La2Au4Zn3Cd (C222) was studied in r²SCAN+D3(BJ)-ATM, where its volume per atom equals 21.2 A^3/atom.
Within DFT (LDA), InAsO2 (R-3m, rhombohedral) (keeping the InScO2 lattice) is found to have a frequency of the lowest Γ-point optical mode (negative values denote imaginary frequencies) of 98.90 cm^-1.
Ba2TlAlO5 (Imma, orthorhombic) was studied in DFT-HSE06, where its calculated band gap equals 0.54 eV.
Within DFT-r2SCAN, rutile SnO2 (uniaxial strain ε = +0.8% along [110]) is found to have a volume per atom of 12.2 A^3/atom. As measured, unstrained SnO2 (P42/mnm) has a volume of 11.92 Å³/atom (diffraction).
Within rVV10, NiPSe3 (C2/m, monoclinic) (remark: not the ground state) is found to have a net magnetic moment μ of 0.34 μB per atom.
Within PET-OMat-S (machine-learned potential), Ti2WPt (Fm-3m, cubic) is found to have a longitudinal acoustic velocity (polycrystalline average) of 4.982 km/s, a vt (polycrystal) of 2.637 km/s and a Debye characteristic temperature from elastic data of 350.8 K.
B7NP6 (I-4m2, tetragonal) was studied in DFT-PBEsol, where its directionally averaged hole effective mass (harmonic mean) equals 0.315 mₑ.
YIrCoSi2 (I-4m2, tetragonal) was studied in DFT-r2SCAN, where its D(E) averaged from about 0.2 eV below to about 0.2 eV above EF equals 0.360 states/eV per atom, its direction-averaged Drude plasma frequency equals 4.203 eV, its ħω_p,ab equals 3.587 eV, its Drude plasma energy ħω_p along the c axis equals 5.223 eV, its orientation-averaged ρλ product equals 16.54 10⁻¹⁶ Ω m² and its ρλ figure of merit for basal-plane transport equals 20.43 10⁻¹⁶ Ω m².
W2Nb5 (R-3m, rhombohedral) was studied in RPA@r²SCAN, where its formation energy equals -0.02 eV atom⁻¹.
Within mBEEF, NbTiSi (I4/mmm, tetragonal) (keeping the ZrTiSi lattice) is found to have a D(E) averaged from about 0.2 eV below to about 0.2 eV above EF of 0.677 states/eV per atom.
Within DFT-r2SCAN, CdPO2Cl (P2_1/m, monoclinic) is found to have a directionally averaged hole effective mass (harmonic mean) of 1.291 mₑ.
zinc-blende BAs (uniaxial [001] strain of +3%, laterally clamped) was studied in PBEsol+D3, where its calculated minimum vertical band gap equals 3.152 eV. Measurements on unstrained BAs (zinc blende, F-43m) find a smallest direct gap of 4.12 eV (300 K, spectroscopic ellipsometry).